- AuB3As3 (Pm, no. 6): SCAN (remark: doubtful: it includes the strain energy of another functional's geometry) formation energy 0.37 eV/atom
- AgAu2Bi (F-43m): DFT-r2SCAN volume 20.6 A^3/atom
- europium palladium arsenide EuPd2As2 (P4/mmm, no. 123): DFT-PBE magnetic moment 1.37 μB per atom
- hafnium diselenide (HfSe2) (P-3m1, no. 164), 2 GPa: HSEsol (remark: doubtful: the step to a band edge, which was taken from another method's bands, may not hold here) computed band-gap energy 0.52 eV; vs expt.: HfSe2 (CdI2-type layered hexagonal, P-3m1) at ambient pressure: band gap 1.22 eV (single crystal, 300 K, optical absorption)
- NbSiC2 (P3m1, no. 156): PET-MAD-S 1.6 (machine-learned potential) volume 12.2 A^3/atom
- SrSnCSe (R3m), at 2 GPa: SCAN mean carrier speed at the Fermi energy 2.156 10⁵ m/s
- tantalum ruthenium nitride TaRuN2 (P-6, no. 174), 3 GPa: DFT (LDA) average DOS within approximately ±0.4 eV of the Fermi level 0.652 states/eV per atom
- Li2AgIn (F-43m): DFT-r2SCAN average DOS within approximately ±0.2 eV of the Fermi level 0.308 states/eV per atom, mean carrier speed at the Fermi energy 10.85 10⁵ m/s
- AgNiO2 (Cmcm): DFT-PBE magnetic moment 0.00 μB per atom
- Sr2HfPbO6 (Pmm2): DFT-PBEsol volume 14.5 A^3/atom
- Ag2CaGeO4 (I-42m, no. 121), +1.6% [100] uniaxial strain: DFT (LDA) volume 14.6 A^3/atom
- AlPO4 (P3121), at 15 GPa: DFT-HSE06 computed band-gap energy 8.35 eV; vs expt.: AlPO4 (phase not stated) at ambient pressure: optical gap 8.1 eV
- zirconium niobium oxide Zr3NbO8 (Pmmm, no. 47): DFT-PBE (remark: doubtful) average DOS within approximately ±0.4 eV of the Fermi level 0.329 states/eV per atom
- lead metagermanate (PbGeO3) (Cm, no. 8), under uniaxial strain of +2% in the [100] direction, other dimensions fixed: DFT (LDA) nearest-neighbor distance averaged over all atoms 1.912 angstrom, min. O–1NN distance 1.741 angstrom, maximum distance from O to its first-shell neighbors 2.160 angstrom
- Hf2TiCN2 (I4mm), -0.5% biaxial strain in the (001) plane: MACE-MPA-0 (machine-learned potential) volume 11.2 A^3/atom
- ordered MgS0.25Se0.75 (Pm, no. 6), -3.6% [001] uniaxial strain: DFT-PBEsol maximum distance from Se to its first-shell neighbors 2.580 angstrom, ⟨ε_⊥⟩ 1.320 %
- CuFe5Se6 (P-3m1), -3% uniaxial strain along [11-20]: DFT-PBEsol (remark: doubtful) length of lattice vector a 3.722 angstrom, lattice parameter c 15.22 angstrom, mass density 7.658 g/cm3, min. Cu–1NN distance 2.537 angstrom, maximum distance from Cu to its first-shell neighbors 2.685 angstrom, ⟨ε_⊥⟩ 1.729 %
- HfZrO4 (P-4m2), +1.5% biaxial strain in the (001) plane: TPSS computed direct band gap 4.274 eV
- PbHgTe2 (R-3m): DFT-PBEsol volume 30.1 A^3/atom
- SnHf2S3Se3, 2D sheet: DFT-r2SCAN average electron effective mass 0.38 m_0
- ordered W0.375Mo0.625N (Cm, no. 8): DFT-r2SCAN length of lattice vector a 9.991 angstrom, lattice parameter b 5.753 angstrom, lattice parameter c 5.660 angstrom, mass density 11.67 g/cm3, nearest-neighbor distance averaged over all atoms 2.155 angstrom, conventional unit cell angle β 90.05 °
- hafnium tungsten oxide HfWO5 (Pm, no. 6), +1% biaxial strain parallel to (001): DFT-PBEsol elastic strain energy 2.408 meV atom⁻¹, mean in-plane stress (negative in compression) 3.140 GPa
- Cd4TeO7 (F-43m): SevenNet-l3i5 (machine-learned potential) formation energy -0.86 eV/atom
- SO2 (Pmc21): PBE+D3(BJ) computed band-gap energy 4.08 eV